First-principles data

AlIn₅PSb₅ (space group Cm, No. 8) was studied in DFT-PBE, where its formation energy from the elements equals -0.13 eV atom⁻¹.
TiSn3O6 (space group P4/mmm) was studied in DFT (LDA), where its hole effective mass m_h* harmonically averaged over directions equals 0.350 m₀.
Within SevenNet-l3i5 (machine-learned potential), NbAg (space group Pmma) is found to have a cell volume per atom of 17.7 Å³ per atom.
A two-dimensional crystal of FeMnBr₄ was studied in DFT-PBEsol, where its work function Φ equals 5.21 eV.
Within DFT-PBEsol, cubic strontium zirconate (space group Pm3̄m, No. 221) (under an applied pressure of 4.5 GPa) is found to have a ν_VRH of 0.270, a polycrystalline longitudinal elastic wave velocity v_l of 7.604 km/s, an aggregate shear-wave velocity V_S of 4.270 km/s and a θ_D^el of 590.8 K. In the lab, SrZrO3 (Pnma) at ambient pressure shows a Poisson's ratio of 0.25.
L12 Ni3Pd (space group Pm-3m) was studied in EAM (force field), where its cell volume per atom equals 12.0 Å³ per atom.
ScSbO₄ (space group Cmmm, No. 65) was studied in DFT-PBE (remark: doubtful: the differences between the cells may be largely numerical noise or rounding), where its hole effective mass m_h* harmonically averaged over directions equals 1.738 m₀.
AlY₂ScO₆ (space group R3, No. 146) was studied in SevenNet-l3i5 (machine-learned potential) (remark: without LO-TO splitting), where its ω_max(Γ) equals 614 cm-1.
SnInMn₆C₂ (space group P4/mmm, No. 123) was studied in WC, where its magnetization M equals 0.72 Bohr magnetons per atom.
Within DFT-PBE, Lu (space group Fm-3m) is found to have a compression modulus of 44 GPa. In the lab, Lu (hcp, P63/mmc) shows a bulk modulus of 47.6 GPa (300 K).
sodium antimony disulfide (space group R3̄m, No. 166) was studied in MACE-MPA-0 (machine-learned potential), where its elastic constant C44 equals 25.32 GPa, its ν_VRH equals 0.258, its polycrystalline longitudinal elastic wave velocity v_l equals 4.416 km/s, its aggregate shear-wave velocity V_S equals 2.523 km/s and its θ_D^el equals 291.4 K.
Within DFT-PBEsol, Al₂IrLi (space group Fm3̄m, No. 225) is found to have an electronic density of states near the Fermi level (within about 0.2 eV) of 0.388 states/eV per atom, a mean carrier speed at the Fermi energy of 7.795 10⁵ m/s, a Drude plasma energy ħω_p averaged over directions of 7.092 eV and a ⟨ρλ⟩ (orientational average) of 8.425 10⁻¹⁶ Ω m².
Within DFT-PBE, MoP (space group Fm-3m) is found to have a cell volume per atom of 15.2 Å³ per atom. Measurements on MoP (P-6m2) find a volume of 14.35 Å³/atom (diffraction).
Al₂In₄As₅Sb (space group P1, No. 1) was studied in DFT-PBEsol (remark: doubtful: it relaxed to a cell whose proportions differ from the given one's by over 8%), where its cell volume per atom equals 27.4 Å³ per atom.
PdSrO₂ (space group P4/mmm, No. 123) was studied in DFT (LDA) (remark: doubtful), where its electronic density of states near the Fermi level (within about 0.4 eV) equals 0.436 states/eV per atom.
Within SevenNet-l3i5 (machine-learned potential), Mg₃CdS₄ (space group P4mm, No. 99) (remark: doubtful: it includes the strain energy of another functional's geometry) is found to have a formation energy from the elements of -0.86 eV atom⁻¹.
Within DFT-PBEsol, Mo₅Nb₃ (space group C2/m, No. 12) is found to have a calculated band gap E_g of 0.00 eV.
In₄SbBi₃ (space group Pmma, No. 51) (shear strain of +2.25% between the [100] and [001] directions) was studied in WC (remark: doubtful), where its total energy per atom referenced to zero strain equals 0.553 meV per atom.
wurtzite zinc selenide (biaxial ε_∥ = -0.75%, (0001) plane) was studied in Stillinger-Weber (force field), where its cell volume per atom equals 22.6 Å³ per atom. In experiments on unstrained ZnSe (P63mc), the volume is 22.39 Å³/atom (diffraction).
Within r2SCAN+rVV10, Al3PAs2 (space group P3m1) is found to have a formation energy from the elements of -0.64 eV atom⁻¹.
SiFe₂Al (space group Fm3̄m, No. 225) was studied in DFT (LDA) (remark: doubtful), where its electronic density of states near the Fermi level (within about 0.4 eV) equals 0.643 states/eV per atom.
Within DFT-HSE06, LaSbN2I2 (space group Pmm2) (at 4 GPa) is found to have a calculated band gap E_g of 0.00 eV.
NiMg₂OF₄ (space group Cmc2₁, No. 36) was studied in PBE+U, where its formation energy from the elements equals -3.06 eV atom⁻¹.
FePd₂AuGe₂ (space group Pnma, No. 62) was studied in DFT-PBE, where its magnetization M equals 0.00 Bohr magnetons per atom.